Simulation summary

r²SCAN+rVV10, without spin-orbit coupling, averaged at 300 K, over all directions run on InGa2N3 (Cmc21) finished: mean hole effective mass mh* = 1.50 mₑ
r²SCAN+rVV10 with HSE06 band edges run on Fd-3m ZnAl2S4(110) on F-43m CdS(110) finished: ΔEv (ZnAl2S4 relative to CdS) = -0.377 eV, ΔEc (ZnAl2S4 relative to CdS) = 0.926 eV
r²SCAN+rVV10 with HSE06 band edges run on ZrMo2O8(001) covered by PtP2(110) finished: ΔEv (PtP2 relative to ZrMo2O8) = 3.06 eV, ΔEc (PtP2 relative to ZrMo2O8) = 0.487 eV
r²SCAN+rVV10 run on YSF(0001) with an Au(100) overlayer, fit 4 (remark: this method failed a lab check: work of separation) finished: work of separation (WoS) = 0.367 J/m^2
HSE06 hybrid DFT run on tetradymite-type Sb2Te2Se (R-3m) finished: theoretical electronic band gap = 0.39 eV; vs lab value: band gap 0.34 eV (296 K, optical transmission)
r²SCAN+rVV10 with HSE06 band edges run on Ru(0001) on ZnTiO3(10−14) (ilmenite structure) finished: n-type barrier height = 1.59 eV
r²SCAN+rVV10 run on AgLaOS(103) with a ZrNi3(10-10) overlayer finished: shortest film–substrate distance = 2.04 Å, interface dipole potential step ΔV = 0.200 eV
r²SCAN+rVV10 run on TaB(111) with a LuMg(100) overlayer finished: work of separation (WoS) = 3.55 J/m^2, shortest film–substrate distance = 2.33 Å, V_CPD = -1.17 eV
a dielectric-dependent hybrid + spin-orbit coupling run on β-Ga1.75In0.25O3/β-Ga2O3 interface on β-AlIn0.25Ga0.75O3(−201) finished: ΔEc (β-Ga2O3 relative to β-Ga1.75In0.25O3) = 0.0460 eV, theoretical band gap Eg of β-Ga1.75In0.25O3 = 4.90 eV, theoretical band gap Eg of β-Ga2O3 = 5.10 eV
r²SCAN+rVV10 run on TiRu(100) with a Sc3InN(100) overlayer finished: work of separation (WoS) = 5.33 J/m^2, shortest film–substrate distance = 2.16 Å, V_CPD = -0.597 eV
a dielectric-dependent hybrid + spin-orbit coupling run on LaAlO3/LaAl0.75Y0.25O3 on LaAlO3(001) (remark: this method failed a lab check: barrier for electrons) finished: ΔEc (LaAl0.75Y0.25O3 relative to LaAlO3) = 0.352 eV
r²SCAN+rVV10 with HSE06 band edges run on BaMg2Bi2(10-11) covered by Ba3Nb2O8(01-12) finished: ΔEv (Ba3Nb2O8 relative to BaMg2Bi2) = -5.01 eV, ΔEc (Ba3Nb2O8 relative to BaMg2Bi2) = 0.609 eV
r²SCAN+rVV10 run on As2SO6(001) with a TaB2(10-11) overlayer (remark: this method failed a lab check: work of separation) finished: work of separation (WoS) = 0.604 J/m^2
r2SCAN meta-GGA run on NbSi2/InAlP2(001) metal-semiconductor junction finished: interfacial energy per unit area (γ_int) = 1.28 J/m^2
r²SCAN+rVV10 run on Fm-3m BaTe(100) on P63/mmc InSe(0001) finished: work of separation (WoS) = 0.297 J/m^2, shortest film–substrate distance = 3.72 Å, interface dipole potential step ΔV = -0.195 eV
r²SCAN+rVV10 run on PbI2(0001) [4H polytype] with a cubic GaN(110) overlayer finished: work of separation (WoS) = 0.258 J/m^2, shortest film–substrate distance = 3.22 Å, interface dipole potential step ΔV = 0.374 eV
r²SCAN+rVV10 run on SrMg2Bi2(0001) with a Mo5Si3(110) overlayer finished: shortest film–substrate distance = 2.62 Å, interface dipole potential step ΔV = 1.12 eV
r²SCAN+rVV10 run on GaAs(110) with a LaLuO3(100) overlayer finished: work of separation (WoS) = 1.41 J/m^2, shortest film–substrate distance = 1.89 Å, interface dipole potential step ΔV = -1.16 eV
r²SCAN+rVV10 with HSE06 band edges run on Ca2Si(001) covered by K2S3(100) finished: ΔEv (K2S3 relative to Ca2Si) = -1.72 eV, ΔEc (K2S3 relative to Ca2Si) = -0.0303 eV
r²SCAN+rVV10 with HSE06 band edges run on Sr2Nb2O7(010) covered by SiGe(110), fit 2 finished: ΔEv (SiGe relative to Sr2Nb2O7) = 3.46 eV, ΔEc (SiGe relative to Sr2Nb2O7) = 0.421 eV
r²SCAN+rVV10 run on BaWO4(001) with a tetragonal PbTiO3(100) overlayer finished: work of separation (WoS) = 1.16 J/m^2, shortest film–substrate distance = 2.17 Å, interface dipole potential step ΔV = 0.570 eV
r²SCAN+rVV10 run on Hf-ended SrHfO3(101) (orthorhombic perovskite type) covered by Pt(001) finished: interfacial spacing d = 2.16 Å
r²SCAN+rVV10 run on CdZnTe2(001) [zincblende (100)] with a tetragonal PbTiO3(100) overlayer finished: work of separation (WoS) = 0.627 J/m^2, shortest film–substrate distance = 1.99 Å, interface dipole potential step ΔV = -0.919 eV
r²SCAN+rVV10 with HSE06 band edges run on BN/In2Se3-down bilayer (remark: this method failed a lab check: barrier for holes) finished: ΔEv (In2Se3-down relative to BN) = 1.19 eV